compound, symmetry, functional, bulk modulus [GPa], lab value
gallium(III) arsenide, -, DFT (r2SCAN), 72, "bulk modulus = 75.5 GPa (300 K, adiabatic)"
Be4CuN3, R-3m, DFT (r2SCAN), 202, -
Rh3Te8, P21212, DFT (r2SCAN), 66, -
Ba2Ge, Pnma, DFT (r2SCAN), 24, -
Fe8Ti5Ge3, Pm-3m, DFT (r2SCAN), 224, -
MnSi2, C2/m, DFT (r2SCAN), 205, -
PtLaSi, I41md, r²SCAN+rVV10, 118, -
ScBeCH, P63mc, DFT (r2SCAN), 144, -
NbSc2MgO5N, P1, DFT (r2SCAN), 173, -
MgFeAl2, Cmcm, DFT (r2SCAN), 74, -
magnesium sulphide, P42/mnm, DFT (r2SCAN), 54, MgS (Fm-3m): bulk modulus = 78.9 GPa
Ti11B18C2, P-6m2, DFT (r2SCAN), 259, -
ScZn2LiS4, P-3m1, r²SCAN+rVV10, 66, -
cobalt fluoride, P-31m, r²SCAN+U, 107, "CoF2 (rutile, P42/mnm): bulk modulus = 110.41 GPa (298 K, adiabatic, Hill average from single-crystal elastic constants, ultrasonic pulse)"
calciborite (CaB2O4), Pccn, DFT (r2SCAN), 119, -
silicon dioxide, I41/amd, DFT (r2SCAN), 252, SiO2 (P42/mnm): bulk modulus = 308 GPa (Brillouin scattering)
CoSrGe, I41md, DFT (r2SCAN), 55, -
MnRu3Si4, R3, DFT (r2SCAN), 207, -
PbGeO4, P2/c, DFT (r2SCAN), 178, -
scandium aluminate, R3c, DFT (r2SCAN), 195, "ScAlO3 (orthorhombic perovskite, Pnma): bulk modulus = 218 GPa (298 K)"
FeRbSe2, C2/c, DFT (r2SCAN), 25, -
TaTiK2S4, P63/mmc, DFT (r2SCAN), 69, -
MnKO2, I-42d, DFT (r2SCAN), 65, -
Mo2NiN3, P63/mmc, DFT (r2SCAN), 298, -